First-principles data

VSnO2 (R-3m), Pb_Sn, Pb doping level: 25% / PBEsol+DMFT / largest paramagnetic-state d-shell local moment at long times: 1.955 Bohr magnetons / largest instantaneous d-electron local moment: 2.163 Bohr magnetons
MgCu2SiS4 (Pmn21) / r2SCAN+D4 / calculated max. energy gap near EF: 2.280 eV / calculated energy gap between occupied and unoccupied states: 2.280 eV; vs measured: band gap = 3.2 eV (powder, UV/Vis/NIR diffuse reflectance)
Hf4CN3 (C2/m), V_N^0 (site 4 of 4), supercell size: 48 atoms, reference: pure elements / HSE06 hybrid DFT (remark: doubtful: it includes the strain energy of another functional's geometry) / energy of formation: 3.05 eV
Co3Si, (100) film, thickness of about 8 Å, with substitution of the outermost Co by Rh / DFT (PBEsol) / E_vac − EF: 5.02 eV
Sc2SiSe(11-20) surface (R-3m), t_film = 5.7 Å / DFT (PBEsol) / surface formation energy: 1.51 J m-2
ScNiGa (Imma) / PET-OMat-S (machine-learned potential) / volume per atom: 15.4 Å³ per atom
YPd4Au3 (Pmma), Pt substituting for Au (site 2 of 3), 1 in 12 / r2SCAN meta-GGA / substitutional energy: 0.01 eV
Ba2SrBi2 (P-3m1) / r2SCAN meta-GGA / bulk modulus K: 26 GPa
K3WS4 (I-43m), V_K^0, supercell size: 32 atoms, reference: pure elements / SevenNet-0 (machine-learned potential) / energy of formation: 1.10 eV
Zr2Co12P7 (P-6), Nb_Zr (18-fold site), 1 of 4 replaced / r2SCAN meta-GGA / lattice constant a: 8.826 Å / unit-cell parameter c: 3.536 Å / ⟨dNN⟩ (dopant site, 18-fold coordination): 2.896 Å / volume change per atom: -0.534 %
Y2CoAl (P4/mmm), (110) surface, 4.8 Å film / HSE06 hybrid DFT / total magnetic moment per atom: 0.05 μB/atom
Ti2CO(110) surface (I4_1/amd), t_film = 4.5 Å / HSE06 hybrid DFT / average DOS within approximately ±0.2 eV of the Fermi level: 0.310 states/eV per atom
La2Y3LuO9 (P3m1), Lu_Y^0 (site 2 of 3), 45-atom simulation cell / r2SCAN meta-GGA / calculated max. energy gap near EF: 4.421 eV / calculated energy gap between occupied and unoccupied states: 4.421 eV
Hf3S5Te (P3m1), Se_Te, 1 of 4 replaced / r2SCAN+D3(BJ) (remark: doubtful) / average DOS within approximately ±0.4 eV of the Fermi level: 0.150 states/eV per atom
Ba4Ag2N(010) surface (P2_1/m), t_film = 11.5 Å / HSE06 hybrid DFT / calculated energy band gap: 0.00 eV
rhombohedral chromium triiodide, sheet, layer number N = 1 / r2SCAN+rVV10 / IP: 6.10 eV